According to r2SCAN, V3Mn2Si3 [No. 193] has a maximum magnetic moment on an individual atom of 2.10 Bohr magnetons, a μ0M of 0.00 T, a Fermi-level spin polarization magnitude of 0.00 % and an energy of the lowest non-ferromagnetic order relative to the ferromagnetic state of -9 meV per magnetic atom. At the a learned potential, on a structure that the potential relaxed and DFT didn't level, Mo2SiO7 [No. 132] shows a volume of the MLFF-optimized structure without DFT optimization of 18.58 Å3/atom, an energy of formation ΔEf from a machine-learned interatomic potential at the geometry optimized with that potential rather than DFT of -2.137 eV/atom and an energy relative to competing phases from a machine-learning potential, on a geometry optimized with the potential but not with DFT of 212 meV atom⁻¹. At the r2SCAN level, BaCo2N2 [No. 164] shows a bulk modulus B of 115 GPa. According to r2SCAN, LaTa4O12 [Im-3m] (remark: the magnetic order is undecided) has a net magnetic moment μ of 0.1 Bohr magnetons per atom. At the r2SCAN level, Ti3Cr2MnGe3 [No. 38] shows a shear modulus G of 79 GPa and a Young's modulus E of 195 GPa. According to HSE06, with r²SCAN's spin-orbit correction, ordered Cd0.2Zn0.8Te [No. 82] has a calculated absorber band gap in the cell of 1.79 eV. At the r²SCAN+rVV10 level, PbGeTe2 [R3m] shows a cell volume per atom of 30 Å3/atom. At the r²SCAN+rVV10 level, GeF4 (germanium tetrafluoride) [No. 64] (spin-restricted) shows a cell volume per atom of 11 Å3/atom. When GeF4 (I-43m) is measured, the volume is 16.50 Å³/atom (diffraction). According to r2SCAN, CuZr2N3 [R-3m] has a cell volume per atom of 13 Å3/atom. At the r2SCAN level, the NaTh2AgSb2O2(102) surface [No. 115] shows a surface formation energy of 0.8 J m-2. At the r2SCAN level, Ca2SbN3 [C2/m] shows a net magnetic moment μ of 0.0 Bohr magnetons per atom. According to r²SCAN+U, TiV2O6 [No. 12] has a maximum magnetic moment on an individual atom of 0.75 Bohr magnetons, a μ0M of 0.00 T and an energy of the lowest non-ferromagnetic order relative to the ferromagnetic state of -8 meV per magnetic atom. At the r2SCAN level, ZnAl2Si2 [No. 13] shows an E_form of 0.0 eV/atom. At the HSE06 level, Rb2CrSe2 [No. 71] shows a calculated Eg^dir of 2.58 eV, a density ρ of 4.06 g/cm3 and a signed distance to the hull of all other phases (positive above) of -39 meV atom⁻¹. According to r²SCAN+U+rVV10, CuSeO4 (copper selenate) [No. 62] has a density ρ of 4.73 g/cm3 and a signed distance to the hull of all other phases (positive above) of -58 meV atom⁻¹. According to r2SCAN, Fe6Co2Al [R-3] has a cell volume per atom of 12 Å3/atom. At the an optimally tuned hybrid (PBE-based, with a spin-orbit correction) level, MgTe (magnesium telluride) [No. 166] shows a calculated difference between the minimum direct gap and the fundamental gap with the optimally tuned hybrid functional of 0.16 eV. According to r2SCAN, Mg4VO5 [No. 139] has an E_form of -2.8 eV/atom. At the r²SCAN+U level, In2O3 (indium(III) oxide) [No. 148] (spin-restricted) shows a calculated VBM–CBM gap of 1.6 eV. As measured, In2O3 (bixbyite) has a band gap of 2.7 eV (approximate, at zone centre, ARPES). At the r2SCAN level, Nb2F [C2/m] (no spin) shows a density ρ of 7.28 g/cm3, a cohesive energy (E_coh) of 5.93 eV/atom and a total density of states (TDOS) at EF of 0.548 per eV per atom. At the r2SCAN level, Mg3MnNi3Rh [R-3m] shows a net magnetic moment μ of 0.6 Bohr magnetons per atom. According to r2SCAN, Sc2MoO5 [No. 15] has a calculated VBM–CBM gap of 0.2 eV. According to r²SCAN+rVV10, CeNb2Sb4 [No. 123] (remark: the magnetic order is undecided) has a net magnetic moment μ of 0.0 Bohr magnetons per atom. At the r2SCAN level, CuZrO3 [Pnma] shows a bulk modulus B of 169 GPa.